Simulation summary

crystal  space group  case  theory  remark  theoretical electronic band gap [eV]  experimental value
L12 Rh3Ta  -  -  HISS  -  0.00  -
Pb3Zn2S2Te3  Cm  (010) surface, 8.2 Å film  HISS+SOC  -  1.36  -
Cu2GeTe3  Imm2  (010) surface, slab thickness = 12.6 Å  DFT-r2SCAN  -  0.00  -
Lu2Ge2O7  C2/m  -  DFT-HSE06  -  5.71  -
NbScO4  C2/c  (010) surface, slab thickness = 10.5 Å  DFT-HSE06  doubtful: the cells may differ in a second way, such as a distortion that only some of them made, so their differences needn't come from the stated change  5.02  bulk NbScO4 (monoclinic wolframite-type, P2/c): band gap = 4.8 eV (powder, UV-vis diffuse reflectance)
WMgN2  P6_3/mmc  -  DFT-HSE06  -  1.62  -
ZnMg4Ca2  R-3m  (0001) surface, slab thickness = 14.8 Å  DFT-r2SCAN  -  0.00  -
SnCuAuAg  P2_1/m  (010) surface, slab thickness = 9.0 Å  DFT-HSE06  -  0.00  -
Sr4IrAu  P4/mmm  (101) surface, 16.9 Å film  r²SCAN+SOC  -  0.00  -
CoLa2Ba  P-3m1  (11-20) surface, slab thickness = 4.1 Å  DFT-HSE06  -  0.00  -
α-Sr2VO4  I4/mmm  (100) surface, 7.6 Å film  DFT-HSE06  -  0.00  Sr2VO4 (I4/mmm): band gap = 0.2 eV (film, optical conductivity)
CuAuPt2  P6_3/mmc  -  HSEsol  -  0.00  -
ScLuC3N6  R3  -  HSE12s  -  4.78  -
SnRa2  Fm-3m  (111) surface, slab thickness = 9.8 Å  HSEsol  -  0.22  -
Hg2Mg2Te3Se  Pm  -  DFT-PBEsol  -  0.40  -
Zn3CuSr  Cmcm  (100) surface, slab thickness = 9.0 Å  DFT-r2SCAN  -  0.00  -